Computed values

At the GFN1-xTB (tight binding) level, GeSi5 (space group I-4m2, No. 119) (-2.25% biaxial strain in the (001) plane) (remark: without LO-TO splitting) shows a highest zone-center phonon of 456 cm-1. According to r²SCAN+rVV10, GaS (space group R-3m, No. 166) (-2.4% biaxial strain in the (0001) plane) (remark: without LO-TO splitting) has a highest zone-center phonon of 381 cm-1. In experiments on GaS (3R rhombohedral R-3m), the highest zone-centre phonon is 362 cm⁻¹ (film, Raman). At the PET-OMAD-S (machine-learned potential) level, GeSb2S4 (space group I-4m2) (remark: without LO-TO splitting) shows a highest zone-center phonon of 227 cm-1. At the CHGNet 0.3.0 (machine-learned potential) level, Ta3VN4O4 (space group Cm, No. 8) (remark: without LO-TO splitting) shows a highest zone-center phonon of 959 cm-1. According to rVV10, Ge2Ga2Te5 (space group P-3m1) (remark: without LO-TO splitting) has a highest zone-center phonon of 164 cm-1. According to MACE-MPA-0 (machine-learned potential), CrMnTe2 (space group Pmma, No. 51) (started as Pmma) (remark: doubtful: it relaxed to a cell whose proportions differ from the given one's by over 8%; without LO-TO splitting) has a highest zone-center phonon of 196 cm-1. According to PET-OMAD-S (machine-learned potential), a 2D form of BiTeI (-0.75% biaxial strain in its plane) (remark: without LO-TO splitting) has a highest zone-center phonon of 152 cm-1. At the DFT-LDA level, Hf2IrAgSn2 (space group R3m, No. 160) (remark: without LO-TO splitting) shows a highest zone-center phonon of 192 cm-1. At the MACE-MPA-0 (machine-learned potential) level, LaAg3Si2 (space group P6/mmm) (remark: without LO-TO splitting) shows a highest zone-center phonon of 235 cm-1. At the PET-OMAD-S (machine-learned potential) level, Ca2CdCuS4 (space group P4/mmm) (remark: without LO-TO splitting) shows a highest zone-center phonon of 328 cm-1. According to GGA-PBEsol, a 2D form of BiInSe3 (remark: without LO-TO splitting) has a highest zone-center phonon of 196 cm-1. According to GGA-PBEsol, B2 NiAl (space group Pm-3m, No. 221) (remark: without LO-TO splitting) has a highest zone-center phonon of 303 cm-1.